crystal & symmetry & case & functional & calculated band gap [eV] & experimental value \\
\hline
B1 ZnO & - & - & HSE06 & 2.41 & ZnO (hexagonal): band gap 3.2 eV (300 K, direct) \\
monoclinic Ge$_{2}$Si$_{5}$C$_{5}$ & Cm, No. 8 & external pressure of 8 GPa & r2SCAN & 0.00 & - \\
tetragonal W$_{2}$MoPd$_{3}$Si$_{3}$ & I4mm, No. 107 & constrained to the W$_{2}$MoGe$_{3}$Si$_{3}$ lattice & optB88-vdW & 0.00 & - \\
orthorhombic BiVSe$_{4}$ & Cmcm, No. 63 & - & PBEsol & 0.00 & - \\
orthorhombic MgZnF$_{4}$ & Cmmm, No. 65 & -1.5% biaxial strain parallel to (001) & PBE+D4 & 4.70 & - \\
SnGeSi & Pmm2 & +1.5% uniaxial strain along [001] & r2SCAN & 0.00 & - \\
Ga$_{6}$Te$_{3}$Se$_{2}$S & - & free-standing 2D crystal & PBE+D3(BJ) & 0.50 & - \\
tetragonal ScGaAlN$_{3}$ & I4mm, No. 107 & -2% biaxial strain parallel to (001) & LDA & 0.57 & - \\
rhombohedral InGa$_{2}$N$_{3}$ & R3, No. 146 & +1.2% biaxial strain parallel to (0001) & rev-vdW-DF2 & 0.57 & - \\
tetragonal Pb$_{2}$SSe & P4/mmm, No. 123 & uniaxial strain ε = +2% along [001] & LAK & 1.06 & unstrained PbS0.5Se0.5 (alloy, Fm-3m): band gap 0.33 eV (300 K) \\
Ca2ZrSnO6 & P4/mmm & - & r2SCAN & 4.55 & - \\
B1 LaN & - & +1% biaxial strain parallel to (001) & PBEsol+SOC & 0.00 & - \\
monoclinic Mg$_{2}$HgIn$_{2}$Si & Pm, No. 6 & - & PBEsol & 0.00 & - \\
tetragonal rutile VO$_{2}$ & - & +0.8% biaxial strain parallel to (001) & WC & 0.00 & unstrained VO2 (monoclinic M): band gap 0.7 eV (approximate, insulating low-temperature phase) \\
sillimanite (Al$_{2}$SiO$_{5}$) & - & +1.6% (100) biaxial strain, out-of-plane dimension fixed & mBJ & 6.97 & unstrained Al2SiO5 (Pnma): band gap 9.1 eV (single crystal, XPS valence edge plus core-level electron energy loss onset) \\
rhombohedral Al$_{4}$C$_{2}$Sn & R3m, No. 160 & - & SCAN & 0.00 & - \\
3R-GaSe & - & +3% (0001) biaxial strain, out-of-plane dimension fixed & HSE06@PBE & 0.88 & unstrained GaSe (R3m): band gap 2.0 eV \\
In2AlN3 & I-4m2 & - & PW91 & 0.44 & - \\
monoclinic HfSi$_{2}$N$_{4}$ & Cc, No. 9 & - & HSE06@PBE & 3.14 & - \\
tetragonal PbSi$_{2}$C$_{3}$ & I$\bar{4}$m2, No. 119 & - & PBE0@PBE & 2.49 & - \\
CO2 & P3221 & - & GW (G₀W₀@PBEsol) & 9.06 & - \\
monoclinic YSc$_{2}$N$_{3}$ & P2/m, No. 10 & - & HSE06 & 0.93 & - \\
trigonal Li$_{2}$BaMgP$_{2}$O$_{8}$ & P$\bar{3}$m1, No. 164 & - & LDA & 4.90 & - \\
trigonal In$_{2}$GaP$_{2}$As & P3m1, No. 156 & - & PBEsol+D3(BJ) & 0.17 & - \\